Experiment gives C4H8N3O4P (P1) at ambient pressure a volume of 9.61 Å³/atom (293 K, diffraction). Calculations on triclinic C<sub>4</sub>H<sub>8</sub>N<sub>3</sub>O<sub>4</sub>P (space group #1) (external pressure of 4.5 GPa) with rVV10 yield a volume of 8 Å³/atom.

With rVV10, we obtain for face-centered cubic argon (external pressure of 3 GPa) (remark: doubtful) a hole mass (harmonic mean over directions) of 1.578 m_e.

Calculations on orthorhombic BeGe<sub>2</sub>N<sub>4</sub>Zn (space group #39) with DFT-PBEsol (remark: doubtful: it relaxed to a cell whose proportions differ from the given one's by over 8%) yield a formation energy of -0.4 eV/atom.

Calculations on orthorhombic Hg<sub>2</sub>MgTe<sub>6</sub>Zn<sub>3</sub> (space group #25) with DFT-HSE06 yield a computed band gap of 1.3 eV.

With GLLB-SC, we obtain for GaAl2P3 (space group P3m1) (-0.8% uniaxial strain along [0001]) a computed band gap of 2.6 eV.

With PBEsol+DMFT, we obtain for orthorhombic CCr<sub>2</sub>O<sub>4</sub>Ti<sub>2</sub>Zr (space group #44) a largest lasting moment of a d shell in the paramagnet of 3.067 μB and a largest instantaneous moment of a d shell of 3.431 μB.

With PET-OMat-S (machine-learned potential), we obtain for tetragonal GeInV<sub>2</sub> (space group #123) a lowest optical phonon at the zone centre (negative if imaginary) of 107.3 cm⁻¹.

Calculations on tetragonal AgGa<sub>5</sub>Ru<sub>4</sub> (space group #123) with PET-MAD-S 1.6 (machine-learned potential) yield a volume of 14 Å³/atom.

With DFT-PBEsol, we obtain for orthorhombic AlKSeTe (space group #17) a formation energy of -0.9 eV/atom.

With DFT-r2SCAN, we obtain for monoclinic AuCuPd<sub>4</sub>Sn<sub>4</sub> (space group #6) a formation energy of -0.3 eV/atom.

With DFT-HSE06, we obtain for orthorhombic Cd<sub>2</sub>Cu<sub>4</sub>HfS<sub>8</sub>Sn (space group #38) a lattice constant a of 7.960 Å, a lattice constant b of 7.957 Å, a lattice constant c of 10.85 Å, a density of 4.990 g/cm³, a mean distance to the nearest neighbour of 2.377 Å and a shortest distance from Hf to its first shell of neighbours of 2.395 Å.

Calculations on tetragonal NbRh<sub>2</sub>Zn (space group #139) (shear strain of +3.6% between the [001] and [110] directions) with PET-OMat-S (machine-learned potential) yield an energy relative to the unstrained cell of 5.642 meV/atom and a shear stress of 3.357 GPa.

Calculations on orthorhombic BNiTa (space group #63) (external pressure of 2 GPa) with DFT-r2SCAN yield a volume of 11 Å³/atom.

Calculations on monoclinic CoFeNi<sub>5</sub>Pd<sub>4</sub> (space group #8) (-1.5% equibiaxial strain in (001)) with DFT-PBEsol yield a magnetic moment of 0.8 μB/atom.

With PET-OMat-S (machine-learned potential), we obtain for tetragonal BiPd<sub>3</sub> (space group #139) a volume of 18 Å³/atom.

Calculations on CTe2 (space group Cmce) with HSE06+D3(BJ) yield a computed band gap of 1.0 eV.

With rSCAN, we obtain for orthorhombic molybdenum mononitride (MoN) (space group #62) a density of states within about 0.4 eV of the Fermi level of 0.387 states/eV per atom.

Calculations on cubic Au<sub>3</sub>FO<sub>4</sub>S (space group #215) with DFT-PBEsol (remark: without LO-TO splitting) yield a highest zone-center phonon of 925 cm-1.

With DFT-HSE06, we obtain for alpha-PbO (space group P4/nmm) (-1% uniaxial strain along [100]) (remark: doubtful) a hole mass (harmonic mean over directions) of 1.940 m_e.

With DFT-PBEsol, we obtain for tetragonal Cd<sub>3</sub>Ga<sub>4</sub>PtSr<sub>2</sub> (space group #115) (keeping the Sr<sub>2</sub>PtZn<sub>3</sub>Ga<sub>4</sub> lattice) a density of states within about 0.2 eV of the Fermi level of 0.418 states/eV per atom.

Calculations on trigonal ordered Mg<sub>0.25</sub>Hg<sub>0.75</sub>Se<sub>0.75</sub>Te<sub>0.25</sub> (space group #156) (+1.5% equibiaxial strain in (11-20)) with DFT-HSE06 yield a computed band gap of 0.0 eV.

Calculations on orthorhombic As<sub>3</sub>B<sub>2</sub>In<sub>2</sub>Sb (space group #42) (external pressure of 1 GPa) with DFT-r2SCAN yield a longest distance from B to its first shell of neighbours of 2.362 Å and a change in volume of -1.291 %.

With BLYP+D3, we obtain for orthorhombic AsCaNSr<sub>2</sub> (space group #74) a formation energy of -1.4 eV/atom.

Calculations on CIN (space group R3m) with r²SCAN+D3(BJ)-ATM+SOC (remark: doubtful) yield an electron effective mass of 0.93 m_e.